Calculated properties

compound; symmetry; system; method; remark; result; lab value
Hf2TiC3; No. 139; -; DFT-PBEsol; -; mean atomic volume 11.5 A^3/atom; -
Cu2AuIn; No. 123; -; DFT-PBEsol; -; "elastic stiffness constant C13 130.3 GPa; elastic stiffness constant C33 147.8 GPa; elastic stiffness constant C44 65.87 GPa; isotropically averaged Drude plasma energy 8.444 eV; free-carrier plasma energy in the ab plane 8.544 eV; ωp ∥ c 8.242 eV"; -
RuW2N3; No. 8; -; SevenNet-0 (machine-learned potential); -; lowest optical phonon frequency at Γ (imaginary shown as negative) 68.28 cm-1; -
CdMgSTe; Pmm2; -0.75% biaxial strain in the (100) plane; DFT-r2SCAN; -; calculated minimum direct band gap 1.504 eV; -
CaNiCu; No. 74; -; DFT-PBEsol; -; mean atomic volume 15.5 A^3/atom; -
PdCuIn2; P4/mmm; -; DFT-r2SCAN; -; "density 9.710 g cm⁻³; mean nearest-neighbour (NN) spacing 2.806 angstrom; a-axis length 3.308 angstrom; c-axis length 6.244 angstrom; avg. NN distance at the Cu site (8 neighbors) 2.799 angstrom"; -
OsSb2; No. 58; -; DFT-PBEsol; -; formation energy 0.00 eV/atom; formation enthalpy = -22.2 kJ/mol (powder, high-temperature direct synthesis calorimetry)
BaPdSi3; No. 107; -; DFT-PBEsol; -; formation energy -0.59 eV/atom; -
AuNi2Zn; No. 119; -; MACE-MPA-0 (machine-learned potential); -; formation energy -0.08 eV/atom; -
MnGa4; No. 229; -; DFT-HSE06; -; formation energy 0.01 eV/atom; -
sulvanite Cu3NbTe4; -; -; DFT-HSE06; -; calculated electronic band gap 1.58 eV; -
Cd6S2SeTe3; No. 156; -; Stillinger-Weber (force field); -; bulk modulus K 48 GPa; -
Sr3ZnAl3Si2; No. 189; -; PBEsol+D3(BJ); doubtful; density of states N(E) averaged over approximately EF ± 0.2 eV 0.418 states/eV per atom; -
Sr6SeSTe4; No. 12; -; DFT-PBEsol; -; mean atomic volume 33.2 A^3/atom; -
Ba2Zn2Al; No. 71; lattice parameters set to Sr2Zn2Al values; DFT (LDA); -; density of states N(E) averaged over approximately EF ± 0.2 eV 0.728 states/eV per atom; -
SrZrAu2; No. 123; -; DFT-PBEsol; without LO-TO splitting; highest-frequency Γ mode without LO–TO splitting 157 cm-1; -